| Formula | Symmetry | System | experiment | Functional | Result |
|---|---|---|---|---|---|
| GeBPO<sub>5</sub> | No. 14 | - | - | r²SCAN+rVV10 | calculated least direct gap 3.88 eV |
| B<sub>8</sub>O<sub>3</sub>S<sub>6</sub> | No. 5 | without spin polarization | - | r²SCAN+rVV10 | calculated least direct gap 3.19 eV |
| Ge<sub>2</sub>Sb<sub>2</sub>Te<sub>2</sub>Se<sub>3</sub> | No. 156 | - | Ge2Sb2Te2Se3 (alloy, R-3m): band gap 0.7 eV (film, FTIR reflectance and ellipsometry) | vdW-DF3-opt2 | calculated least direct gap 0.44 eV |
| barium iron nitride (BaFeN) | No. 63 | - | - | HSE06 | calculated least direct gap 0.29 eV |
| Ga1 La1 S5 Sr2 | Pnma | - | - | r2SCAN | calculated least direct gap 2.05 eV |
| CsPaSe3 | P63/mmc | - | - | HSEsol | calculated least direct gap 1.46 eV; density 5.88 g/cm³; energy above competing phases -33 meV/atom |
| ferrosoferric oxide (Fe<sub>3</sub>O<sub>4</sub>) | No. 51 | - | - | r²SCAN+U | calculated least direct gap 0.54 eV |
| barium titanium trisulfide (BaTiS<sub>3</sub>) | No. 14 | - | BaTiS3 (hexagonal, P63cm): band gap 0.3 eV (approximate value) | r²SCANh | calculated least direct gap 1.20 eV; density 3.95 g/cm³ |
| thorium oxide telluride (ThOTe) | No. 129 | - | optical gap 1.45 eV (at an unstated temperature, by optical absorption, on a single crystal) | HSE06 | calculated least direct gap 0.89 eV |